monoclinic Nb₄RuBa₃LiO₁₅ in Cm, monoclinic by r2SCAN meta-GGA -> average volume per atom 13.2 A^3/atom
tetragonal Ni₂La₅SrN₆ in P4/nmm, tetragonal by r2SCAN meta-GGA -> average volume per atom 17.7 A^3/atom
orthorhombic AgCs₃I₂ in Cmcm, orthorhombic by r2SCAN meta-GGA -> average volume per atom 55.3 A^3/atom
triclinic MnCr₃KH₁₂ in P1, triclinic by r2SCAN meta-GGA -> average volume per atom 10.6 A^3/atom
Ga2Ge in Pmna by r2SCAN meta-GGA -> average volume per atom 20.5 A^3/atom
tetragonal Co₃NiS₄ in P-42m, tetragonal by r2SCAN+rVV10 -> average volume per atom 16.2 A^3/atom
orthorhombic HfBa₂OS₃ in Pnma, orthorhombic by r2SCAN meta-GGA -> average volume per atom 29.2 A^3/atom
NiCr3O6 in Pc by r2SCAN+U -> average volume per atom 9.6 A^3/atom
monoclinic Ga₂O₃ in C2/m, monoclinic by r2SCAN meta-GGA -> average volume per atom 13.0 A^3/atom
monoclinic ZrY₂N₂S₂ in P2₁/m, monoclinic by r2SCAN+rVV10 -> average volume per atom 18.2 A^3/atom
trigonal Sn₃Hf₄Ni₅Ac₄Sb₂F₁₀ in P3m1, trigonal by HSE06 hybrid DFT -> average volume per atom 17.5 A^3/atom
orthorhombic Th₄Sr₂H₁₃ in Pmmm, orthorhombic by r2SCAN meta-GGA -> average volume per atom 13.4 A^3/atom
AuTiO3 in Cmmm by HSE06 hybrid DFT -> average volume per atom 11.7 A^3/atom
monoclinic V₂ZrO₅ in P2₁/c, monoclinic by HSE06 hybrid DFT -> average volume per atom 10.7 A^3/atom
YZn2MoO6 in Pca21 by r2SCAN meta-GGA -> average volume per atom 12.1 A^3/atom
orthorhombic TiInPbS₄ in Pnma, orthorhombic by r2SCAN meta-GGA -> average volume per atom 21.1 A^3/atom
tetragonal Bi₅In₂Ni₃ in P4/mmm, tetragonal by r2SCAN+rVV10 -> average volume per atom 22.3 A^3/atom
Sn2GeAs4 in C2/m by r2SCAN+rVV10 -> average volume per atom 26.8 A^3/atom
triclinic Tc₆Cu₄Sr₇O₂₁ in P-1, triclinic by r2SCAN+U -> average volume per atom 12.7 A^3/atom
orthorhombic Fe₁₀Mo₂Tb in Immm, orthorhombic by r2SCAN meta-GGA -> average volume per atom 13.7 A^3/atom
monoclinic SbO₂ in Cm, monoclinic, spin-paired calculation by r2SCAN meta-GGA -> average volume per atom 16.5 A^3/atom [measured: SbO2 (Pna21): volume = 12.90 Å³/atom (diffraction)]
monoclinic ZrScAgTe₄ in P2/m, monoclinic by r2SCAN+rVV10 -> average volume per atom 28.5 A^3/atom
orthorhombic BaGe₂NbN₅ in Pna2₁, orthorhombic by r2SCAN meta-GGA -> average volume per atom 15.4 A^3/atom
PaNiAg4 in C2 by r2SCAN meta-GGA -> average volume per atom 17.5 A^3/atom